At the r²SCAN+U level, LaMn7O12 (C2/m) shows a site magnetic moment (max.) of 3.58 μB, a magnetic polarization J of 1.55 T, an abs(P(EF)) of 100 % and an energy gain of the FM state over the most stable alternative spin configuration of 17 meV per magnetic atom. In experiments on LaMn7O12 (C2/m), the ordered moment is 3.86 μB (for Mn, the largest, on the A-site manganese, at 1.5 K, by neutron diffraction, on a powder) and the net moment is 0.2 μB/atom (a remanent moment, at a low temperature, by magnetisation measurements, on a polycrystal). At the DFT-PBE level, K₂HgSnTe₄ (I4̄2m) shows a crystallographic density Dx of 5.21 g/cm3, a decomposition energy (negative if stable) of -4 meV atom⁻¹ and an atomisation energy per atom of 2.41 eV per atom. At the DFT (r2SCAN) level, LiSiBO₄ (I4̄) (nonmagnetic calculation) shows an atomic volume of 9.4 Å³ per atom. In the lab, LiSiBO4 (I-4) shows a volume of 9.29 Å³/atom (diffraction). According to r²SCAN+D3, YSeCl (Pnma) has a crystallographic density Dx of 5.12 g/cm3 and a decomposition energy (negative if stable) of 41 meV atom⁻¹.